Computed values

At the HSEsol level, Cd$_{2}$Pb$_{3}$S$_{3}$Se$_{2}$ (space group Imm2, #44) shows a calculated minimum direct band gap of 1.438 eV and a directionally averaged hole effective mass (harmonic mean) of 1.581 m₀.

According to evGW0@r²SCAN, InGa$_{2}$AlP$_{4}$ (space group P3m1, #156) (at the lattice parameters of InGa$_{2}$AlAs$_{4}$) has a calculated minimum direct band gap of 1.699 eV.

According to ωB97X, Cu$_{2}$GaAlSe$_{4}$ (space group I$\bar{4}$, #82) has a calculated minimum direct band gap of 6.121 eV.

At the TASK level, LiScNiSi (space group F-43m) (+2.4% biaxial strain in the (001) plane, other dimensions held) shows a calculated minimum direct band gap of 1.250 eV.

At the MS2 level, SnSi$_{5}$C$_{6}$ (space group P31m, #157) shows a calculated minimum direct band gap of 2.733 eV.

According to HSE06, tetragonal SrHfO3 (space group I4/mcm) (+3% biaxial strain in the (001) plane, other dimensions held) has a calculated minimum direct band gap of 5.553 eV. In the lab, SrHfO3 (Pnma) shows a band gap of 6.1 eV (film, spectroscopic ellipsometry).

At the MGGAC level, thortveitite-type scandium pyrogermanate (space group C2/m, #12) shows a calculated minimum direct band gap of 5.581 eV.

At the r²SCANh+SOC level, Pb$_{3}$Mg$_{2}$S$_{3}$Se$_{2}$ (space group R3m, #160) shows a calculated minimum direct band gap of 1.173 eV.

According to DD-r²SCANH, bromine trifluoride (BrF$_{3}$) (space group Cmc2$_{1}$, #36) has a calculated minimum direct band gap of 5.784 eV.

At the HSEsol level, LiRhSe2 (space group R3m) shows a calculated minimum direct band gap of 1.984 eV.

According to LC-ωPBE, Sn$_{6}$STe$_{5}$ (space group P$\bar{3}$m1, #164) has a calculated minimum direct band gap of 3.503 eV.

At the HSE06 level, KAgTe (space group P6$_{3}$/mmc, #194) shows a calculated minimum direct band gap of 1.418 eV.